Calculated properties

ordered HgS0.75Te0.25 (I-42m), ordered variant in I-42m by DFT (PBEsol) => density 7.724 g/cm³, mean distance to the nearest neighbour 2.584 Å, lattice constant a 6.049 Å, lattice constant c 24.12 Å
cubic double perovskite Sr2MgTeO6 by r2SCAN meta-GGA => density 5.653 g/cm³, mean distance to the nearest neighbour 2.104 Å, lattice constant a 7.922 Å, mean distance from the Sr site to its 12 nearest neighbours 2.802 Å
RuKCsF6 (F-43m) by DFT-LDA => density 4.363 g/cm³, mean distance to the nearest neighbour 2.147 Å, lattice constant a 8.384 Å, mean distance from the Ru site to its 6 nearest neighbours 1.912 Å
PbSnBa2O6 (Fm-3m), (001) plane strained biaxially by +2% by DFT (PBE) => density 7.247 g/cm³, mean distance to the nearest neighbour 2.288 Å, shortest distance from Ba to its first shell of neighbours 3.030 Å, longest distance from Ba to its first shell of neighbours 3.075 Å, strain normal to the (001) plane -1.019 %
Pd2Co3 (I4/mmm), ↑↓↑↓ spin stacking of (100) planes by DFT (PBEsol) => density 10.72 g/cm³, mean distance to the nearest neighbour 2.513 Å
Mn3Ta3Sb2 (Pmm2) by DFT (PBE) => density 11.85 g/cm³, mean distance to the nearest neighbour 2.603 Å, lattice constant a 5.076 Å, lattice constant b 5.208 Å, lattice constant c 5.044 Å, mean distance from the Mn site to its 14 nearest neighbours 2.977 Å
In3GaYN5 (R3m) by DFT (PBE) => density 6.052 g/cm³, mean distance to the nearest neighbour 2.131 Å, lattice constant a 3.540 Å, lattice constant c 43.47 Å, mean distance from the Y site to its 4 nearest neighbours 2.222 Å
Pb6C5 (C2/m) by DFT (PBEsol) => density 11.19 g/cm³, mean distance to the nearest neighbour 2.453 Å, lattice constant a 6.205 Å, lattice constant b 10.70 Å, lattice constant c 6.190 Å, β of the conventional cell 109.7 °
Mn3GaN (Pm-3m), +1% biaxial strain in the (001) plane by DFT (PBE) => density 7.574 g/cm³, mean distance to the nearest neighbour 2.048 Å, shortest distance from Mn to its first shell of neighbours 1.877 Å, longest distance from Mn to its first shell of neighbours 1.905 Å, strain normal to the (001) plane -0.513 %
TaNS (C2/m) by r2SCAN meta-GGA => density 6.436 g/cm³, mean distance to the nearest neighbour 2.062 Å, lattice constant a 12.82 Å, lattice constant b 3.861 Å, lattice constant c 9.486 Å, β of the conventional cell 93.85 °
CsCl-type AgLi by DFT (PBE) => density 5.962 g/cm³, mean distance to the nearest neighbour 2.749 Å, lattice constant a 3.174 Å, mean distance from the Li site to its 8 nearest neighbours 2.749 Å [observed: density 5.99 g/cm³ (CsCl type), a = 3.17 Å (β, cP2)]
Sn2CaBaO6 (P4/mmm) by DFT (PBEsol) => density 6.253 g/cm³, mean distance to the nearest neighbour 2.194 Å, lattice constant a 4.080 Å, lattice constant c 8.150 Å, mean distance from the Sn site to its 6 nearest neighbours 2.040 Å
tungsten dioxide (WO2) (P2_1/c) by r2SCAN meta-GGA => density 11.91 g/cm³, mean distance to the nearest neighbour 2.033 Å, lattice constant a 4.811 Å, lattice constant b 4.533 Å, lattice constant c 5.730 Å, β of the conventional cell 105.6 ° [observed: density 10.82 g/cm³ (MoO2 type, monoclinic, X-ray), a = 4.86, c = 2.77 Å (distorted rutile, rutile-type subcell of distorted form, on the paper's own axes)]
PbCs2Se3 (C2/m) by r2SCAN meta-GGA => density 4.650 g/cm³, mean distance to the nearest neighbour 2.942 Å, lattice constant a 15.09 Å, lattice constant b 7.607 Å, lattice constant c 10.79 Å, β of the conventional cell 125.0 °
Si3GeP4SeO (P1) by DFT (PBEsol) => density 3.173 g/cm³, mean distance to the nearest neighbour 2.080 Å, lattice constant a 5.899 Å, lattice constant b 6.138 Å, lattice constant c 6.143 Å, mean distance from the P site to its 3 nearest neighbours 2.273 Å
TcNBr (P-6m2) by rVV10 => density 7.136 g/cm³, mean distance to the nearest neighbour 2.378 Å, lattice constant a 3.005 Å, lattice constant c 11.41 Å, mean distance from the Tc site to its first shell of neighbours 2.587 Å
Nb6CN2 (P312) by DFT (PBEsol) => density 8.302 g/cm³, mean distance to the nearest neighbour 2.149 Å, lattice constant a 5.294 Å, lattice constant c 4.923 Å, mean distance from the Nb site to its 3 nearest neighbours 2.153 Å
vacancy-ordered double perovskite cesium hexachlorostannate by DFT (PBEsol) => density 3.602 g/cm³, mean distance to the nearest neighbour 2.717 Å, lattice constant a 10.33 Å, mean distance from the Cs site to its 12 nearest neighbours 3.654 Å [observed: a = 10.355 Å (powder, diffraction)]
NiCu2Ag (F-43m) by DFT (PBE) => density 9.243 g/cm³, mean distance to the nearest neighbour 2.578 Å, lattice constant a 5.954 Å, mean distance from the Ni site to its 8 nearest neighbours 2.578 Å
WTaHfC (P-6m2) by r2SCAN meta-GGA => density 15.12 g/cm³, mean distance to the nearest neighbour 2.379 Å, lattice constant a 3.062 Å, lattice constant c 15.01 Å, mean distance from the Ta site to its 12 nearest neighbours 3.052 Å
ReWSe2Te2 (P-6m2) by PBE+D3(BJ) => density 9.735 g/cm³, mean distance to the nearest neighbour 2.619 Å, lattice constant a 3.453 Å, lattice constant c 12.94 Å, mean distance from the Re site to its 6 nearest neighbours 2.521 Å
ordered ZrSe1.5Te0.5 (P3m1) by r²SCAN+D3(BJ) => density 5.610 g/cm³, mean distance to the nearest neighbour 2.742 Å, lattice constant a 3.747 Å, mean distance from the Zr site to its 6 nearest neighbours 2.762 Å
Ti6TaNbSi8 (Pmm2) by r2SCAN meta-GGA => density 5.511 g/cm³, mean distance to the nearest neighbour 2.596 Å, lattice constant a 3.577 Å, lattice constant b 7.563 Å, lattice constant c 8.752 Å, mean distance from the Nb site to its 12 nearest neighbours 2.794 Å
ZrNbSi2 (Pmc21) by DFT (PBE) => density 6.020 g/cm³, mean distance to the nearest neighbour 2.554 Å, lattice constant a 3.768 Å, lattice constant b 5.187 Å, lattice constant c 6.783 Å, mean distance from the Nb site to its 7 nearest neighbours 2.724 Å